First-principles data

α-Zn₃P₂ | DFT (PBEsol) | volume per atom: 18 A^3/atom [experiment: volume = 18.59 Å³/atom (diffraction)]
tetragonal Sc₂AsSb (space group P4/mmm) | hybrid DFT (HSE06) | density of electronic states g(E) within roughly 0.4 eV on either side of the Fermi level: 0.102 states/eV per atom
NiAu2CuSn2 (space group Immm) | DFT (PBEsol) | unit-cell parameter a: 3.922 Å | b-axis lattice constant: 4.161 Å | cell parameter along the c axis: 12.71 Å | calculated density: 12.07 g/cm3 | mean nearest-neighbour (NN) spacing: 2.660 Å
tetragonal calcium silver tin telluride (CaAg₂SnTe₄) (space group I4̄2m) | DFT (r2SCAN) | E_form: -0.5 eV atom⁻¹
tetragonal TaRuCo₂ intermetallic (space group P4/mmm), under uniaxial strain of +1.2% in the [100] direction | rSCAN | density of electronic states g(E) within roughly 0.2 eV on either side of the Fermi level: 0.954 states/eV per atom | mean Fermi speed: 3.391 10⁵ m/s
tetragonal Ba₄Zn₆TlInSn₈ (space group I4̄2m) | PET-OMat-S (machine-learned potential) | volume per atom: 28 A^3/atom
orthorhombic TaTi₃C₂Al₂ (space group Pmm2), constrained to the TaTi₃C₂Si₂ lattice | MS0 | computed band gap: 0.0 eV
orthorhombic Pb₄SnSe₂Te₃ (space group Imm2), under biaxial strain of +4.5% in the (010) plane | DFT (r2SCAN) | volume per atom: 35 A^3/atom
orthorhombic Ag₂CrSe₂F (space group Pmmn), FM ordering | mBEEF | density of electronic states g(E) within roughly 0.4 eV on either side of the Fermi level: 0.067 states/eV per atom | spin polarization near EF: 81.94 % | highest spin magnetic moment among all atomic sites: 3.196 Bohr magnetons
LiTiIrSn (space group F-43m) | DFT-LDA | E_form: -0.7 eV atom⁻¹
rhombohedral thallium vanadium fluoride (TlVF₆) (space group R3̄), constrained to the TlCrF₆ lattice | hybrid DFT (HSE06) (remark: doubtful) | elastic modulus C33: 71.08 GPa | elastic modulus C44: 8.77 GPa | Poisson's ratio νH in the Hill approximation: 0.365 | aggregate compressional wave velocity VP: 3.049 km s⁻¹ | polycrystalline transverse sound velocity: 1.405 km s⁻¹ | θD from the mean sound velocity: 193.8 K
BaCdO2 (space group P4/mmm) | MACE-MPA-0 (machine-learned potential) | K0: 76 GPa
CdPb4Se5 (space group I4/mmm), +1% biaxial strain in the (110) plane | hybrid DFT (HSE06) | unit-cell parameter a: 4.351 Å | cell parameter along the c axis: 30.54 Å | calculated density: 7.674 g/cm3 | mean nearest-neighbour (NN) spacing: 2.878 Å | shortest center-to-vertex distance in the Se coordination polyhedron: 2.755 Å | d_max from Se to its first coordination shell: 3.380 Å
orthorhombic zirconium platinum nickel silicide (Zr₂PtNiSi₄) (space group Cmc2₁), ordered, space group Cmc21, 50% unlike pairs | DFT (PBEsol) | volume per atom: 15 A^3/atom
tetragonal sodium lithium silver iodide (NaLi₂AgI₄) (space group I4̄2m) | DFT (r2SCAN) | volume per atom: 36 A^3/atom
monoclinic PbSi₆CGe₆ (space group Cm), under biaxial strain of -0.5% in the (001) plane | DFT (PBEsol) | E(ε) − E(0): 0.581 meV per atom | average in-plane stress (σxx + σyy)/2 (tensile > 0): -0.880 GPa